Computed values

GaAlTe3 (#155) / PET-OMAD-S (machine-learned potential) / shear modulus (Hill average) 13.89 GPa / Young's modulus (Hill average) 38.47 GPa / elastic constant C11 83.90 GPa / elastic constant C12 49.10 GPa / elastic constant C13 37.96 GPa / elastic constant C33 84.79 GPa
InGa2Al2N5 (Imm2) / SG4 / electron effective mass 0.20 electron masses
Au2Cu2SnSb (#160) / r²SCAN / resistivity times mean free path, ρλ (along c) 20.04 10⁻¹⁶ Ω m²
Ga5P3Se3 (Pmm2) / GGA-PBEsol / electron effective mass 0.20 electron masses
OsC4O4 (#72) / r2SCAN+rVV10 / density 3.684 g/cm³ / mean distance to the nearest neighbour 1.232 Å / lattice constant a 6.750 Å / lattice constant b 13.96 Å / lattice constant c 5.782 Å / mean distance from the Os site to its 4 nearest neighbours 1.942 Å
NaBiSn2O6 (Imm2) / MACE-MPA-0 (machine-learned potential) / formation energy -1.67 eV per atom
L10 MnPd (#123) / r²SCAN (remark: not the ground state) / magnetic moment 2.30 μB per atom
Sr2IrRuFe2Ge4 (#21) / HSEsol / theoretical band gap 0.00 eV
Mg2NiPd (#225), keeping the Mg2NiCu lattice / r²SCAN (remark: doubtful: the cells may be in different spin or electronic states, so their differences needn't come from the stated change; without LO-TO splitting) / highest zone-center phonon 321 cm⁻¹
Sn4Se5S3 (Cm) / HSE06 / theoretical band gap 1.18 eV
alpha-Zr2N2S, uniaxial strain ε = -2.4% along [0001] / r²SCAN / volume 14.4 Å³ per atom; vs measured: unstrained Zr2N2S (P-3m1): volume = 14.43 Å³/atom (diffraction)
fcc Ca, +3% [111] uniaxial strain, lateral dimensions fixed / r²SCAN / resistivity from phonons at 300 K (in the basal plane) 5.513 μΩ cm / resistivity from phonons at 300 K (along c) 5.932 μΩ cm / electron-phonon coupling constant λ 0.128 / electrons' mean free path at 300 K 24.26 nm; vs measured: unstrained Ca (Fm-3m): resistivity = 3.6 μΩ cm (298 K, conductivity)
BiRhI6 (#5), uniaxial strain ε = -2.25% along [100] / rVV10 / volume 38.3 Å³ per atom
Y2MnRe3Al4C2 (#69), keeping the Y2MnFe3Al4C2 lattice / AM05 / density of states within about 0.4 eV of the Fermi level 0.528 states/eV per atom / spin polarisation near the Fermi level -2.39 % / largest spin moment on one atom 0.930 μB
HfRu2As2 (#139), keeping the HfRu2P2 lattice / r²SCAN / theoretical band gap 0.00 eV
Ir3Zn (#123) / rev-vdW-DF2 / theoretical band gap 0.00 eV